Formula	Space group	System	experimental value	Theory	Remark	Result
Fe1 Pd1 Pt4 Sb1	No. 123	-	-	SevenNet-0 (machine-learned potential)	-	ΔHf -0.20 eV/atom
As2 Cs1 Mg3 N1 Zn1	No. 25	-	-	DFT-PBEsol	-	density of states N(E) averaged over approximately EF ± 0.2 eV 0.080 states/eV per atom
Mg4 Se2 Te3 Zn1	No. 8	-	-	mBEEF	-	calculated lowest direct bandgap 2.408 eV
Ga1 Mg2 O6 V1	No. 146	in the Mg2InVO6 lattice	-	GW (G0W0 from HSE06)	-	calculated lowest direct bandgap 4.362 eV
ordered Sc4.5In1.5N	No. 164	-	-	DFT-PBEsol	-	calculated band gap 0.00 eV
Ag2 Ir1 Mn3	No. 6	-	-	DFT-PBEsol	-	crystal density 10.92 g/cc; ⟨dNN⟩ 2.634 angstrom; unit-cell edge length a 4.627 angstrom; b-axis length 4.521 angstrom; unit cell dimension c 4.761 angstrom; β (conventional cell) 119.0 degrees
Al1 As2 Ga1 Pt10	No. 139	-	-	SCAN	doubtful: it includes the strain energy of another functional's geometry	ΔHf -0.54 eV/atom
Br5 Cu3 K2	No. 12	-	-	DFT-r2SCAN	-	ΔHf -1.05 eV/atom
SiSSe	P21/c	+1% uniaxial strain along [001]	-	GLLB-SC	-	calculated band gap 4.88 eV
VAsO5	P4/nmm	-	-	SevenNet-0+D3(BJ) (machine-learned potential)	-	K0 41 GPa
Cl3 N3 W2	No. 6	-	-	rev-vdW-DF2	-	V/N 16.8 A^3/atom
S6 Sn1 Ta2	No. 2	-	-	HSE06+D3(BJ)	doubtful	calculated band gap 0.29 eV
Mg2AlVO6	R3	-	-	SevenNet-l3i5 (machine-learned potential)	-	V/N 10.0 A^3/atom
Ca3 Mg1 N2 Sb2 Zn2	No. 6	in the Ca3MgZn2N2As2 lattice	-	DFT-r2SCAN	-	reflectance at 589 nm 34.35 %; 589 nm refractive index 3.792; Im(ñ) at 589 nm 0.374; 193 nm refractive index 1.497; Im(ñ) at 193 nm 1.929
Ir2 Ti1	No. 141	-	-	DFT-PBEsol	-	density of states N(E) averaged over approximately EF ± 0.4 eV 0.654 states/eV per atom
Fe1 Ge3 Ir4 Sr2	No. 115	-	-	LDA+SOC	-	density of states N(E) averaged over approximately EF ± 0.2 eV 0.646 states/eV per atom; largest local spin magnetic moment μ_spin 2.467 μ_B; maximum absolute m_orb over all atomic sites 0.099 μ_B
AgH4WNTe4	I-4	-	-	rev-vdW-DF2	-	ΔHf -0.07 eV/atom
BiF3 (bismuth trifluoride)	No. 194	pressurized to 7.5 GPa	BiF3 (Fm-3m) at ambient pressure: volume = 12.09 Å³/atom (295 K, diffraction)	DFT-PBEsol	-	V/N 12.2 A^3/atom
Cd2 Hg1 S2 Te1	No. 8	-	-	DFT-HSE06	-	smallest first-neighbour distance of mercury 2.582 angstrom; longest Hg bond length in the first coordination shell 2.804 angstrom
Mn3 Ni4 Pd1	No. 139	-	-	DFT-r2SCAN	-	net magnetic moment μ 1.67 μ_B/atom
Ir1 Mn3 N1	No. 221	-	volume = 11.98 Å³/atom (diffraction)	PET-OMat-S (machine-learned potential)	not the ground state	V/N 11.5 A^3/atom
Co7 Ta2	No. 12	-	-	DFT-HSE06	-	density of states N(E) averaged over approximately EF ± 0.2 eV 0.372 states/eV per atom; spin polarization near the Fermi level -10.15 %; largest local spin magnetic moment μ_spin 2.042 μ_B
Ca1 Co2 Mg1 Si2	No. 164	pressurized to 9 GPa	-	DFT-r2SCAN	-	net magnetic moment μ 0.17 μ_B/atom
Ga2 O1 Ti6	No. 225	-	-	SG4	-	Hill shear modulus 59.75 GPa; polycrystalline Young's modulus (Hill) 157.9 GPa; C11 184.9 GPa; C12 128.2 GPa; C44 97.93 GPa; Poisson's ratio νH in the Hill approximation 0.321